{"compound": "HfFe4Zr", "space_group": "F-43m", "system": "-1% uniaxial strain along [001]", "method": "GAM", "net magnetic moment μ [μB/atom]": 1.21}
{"compound": "Co3N", "space_group": "P6322", "method": "HSEsol", "net magnetic moment μ [μB/atom]": 1.00}
{"compound": "FeNi7B4", "space_group": "Cmm2", "system": "+4.5% shear strain between [001] and [010]", "method": "LDA (VWN)", "net magnetic moment μ [μB/atom]": 0.13}
{"compound": "Ba₃SrRh₂O₉", "space_group": "P3̄m1", "method": "DFT-PBEsol", "net magnetic moment μ [μB/atom]": 0.27}
{"compound": "RuCo₂Ir₂ZnGa₂", "space_group": "P4mm", "method": "DFT-PBEsol", "net magnetic moment μ [μB/atom]": 0.51}
{"compound": "gamma-dinickel orthosilicate", "method": "DFT-PBEsol", "net magnetic moment μ [μB/atom]": 0.57}
{"compound": "VFeRhPt", "space_group": "Pmmm", "system": "external pressure of 3 GPa", "method": "LAK", "remark": "doubtful", "net magnetic moment μ [μB/atom]": 0.43}
{"compound": "D019 Fe3Ge", "space_group": "P63/mmc", "method": "DFT (LDA)", "net magnetic moment μ [μB/atom]": 1.16, "measured": "saturation moment per atom 1.637 μB (hexagonal DO19, 5 K, VSM magnetometry)"}
{"compound": "Rb2LiCrI6", "space_group": "P-3m1", "system": "-2.25% biaxial strain in the (0001) plane", "method": "AM05+U+SOC", "net magnetic moment μ [μB/atom]": 0.30}
{"compound": "Co₂Pt₂Cu₃", "space_group": "C2/m", "system": "+1.5% equibiaxial strain in (001), other strain components zero", "method": "DFT-PBEsol", "net magnetic moment μ [μB/atom]": 0.56}
{"compound": "stannite-type Cu₂MnGeSe₄", "method": "DFT-HSE06", "net magnetic moment μ [μB/atom]": 0.62}
{"compound": "Y3Fe2Au", "space_group": "P4/mmm", "system": "on the lattice of Y3Ru2Au", "method": "DFT-r2SCAN", "net magnetic moment μ [μB/atom]": 0.49}
{"compound": "Mn₃FeV₂Al₂", "space_group": "Fmmm", "method": "WC", "remark": "doubtful", "net magnetic moment μ [μB/atom]": 0.36}
{"compound": "Pd2Co3In3", "space_group": "P-62m", "system": "on the lattice of Pd2Au3In3", "method": "DFT-PBEsol", "net magnetic moment μ [μB/atom]": 0.65}
{"compound": "HfMn₂Sb₂", "space_group": "I4/mmm", "method": "DFT-HSE06", "net magnetic moment μ [μB/atom]": 1.69}
{"compound": "Sr₃Cu₂Fe₂O₅S₂", "space_group": "I4/mmm", "system": "(001) biaxial strain, ε = +1%", "method": "DFT-r2SCAN", "net magnetic moment μ [μB/atom]": 0.67}